Q: What does LDA give for rh-In2O3?
A: The theoretical direct gap Eg,dir is 1.320 eV.
As measured, In2O3 (cubic, Ia-3) has a band gap of 2.8 eV.

Q: What does r2SCAN give for Sc5In3N8 (Pmm2) (+2.4% uniaxial strain along [010], other dimensions held)?
A: The theoretical direct gap Eg,dir is 1.397 eV.

Task: estimate the SevenNet-l3i5 (machine-learned potential) result for Cu2Zn3O5 (R3m, No. 160).
Answer: lowest zone-center optical phonon frequency (negative if imaginary) 30.64 cm⁻¹

Q: What does r2SCAN give for famatinite Cu3SbS4 (I-42m) (-1.5% biaxial strain in the (100) plane)?
A: The volume is 19.1 Å³ per atom.
Experiment gives unstrained Cu3SbS4 (I-42m) a volume of 19.55 Å³/atom (diffraction).

Q: What does PBE+U give for Ti2TaVO8 (Cmm2, No. 35)?
A: The maximum local spin moment is 1.778 μ_B.

Task: estimate the LDA result for SnGeTe2 (Cm, No. 8) (-1.5% biaxial strain parallel to (100)) (remark: doubtful).
Answer: minimum first-shell distance around Te 2.846 Å

Q: What does MS2 give for Ag2AlGaTe4 (I-4)?
A: The volume is 29.8 Å³ per atom.

Q: What does PBE give for NaLaZr2O6 (P4/mmm, No. 123) (remark: doubtful)?
A: The mh* (harmonic average over directions) is 1.647 m0.

Task: estimate the PET-OMat-S (machine-learned potential) result for SbAlP2 (P-4m2, No. 115).
Answer: volume 25.2 Å³ per atom

Q: What does PBE give for MnWSb2 (P-3m1, No. 164)?
A: The volume is 20.6 Å³ per atom.

Q: What does PBE give for a sheet of CaH4ZnO4 (+1% biaxial strain in its plane)?
A: The ionization potential is 4.39 eV.

Q: What does MACE-MPA-0 (machine-learned potential) give for Ti2Au3In3 (Amm2, No. 38) (1.5 GPa)?
A: The volume is 18.6 Å³ per atom.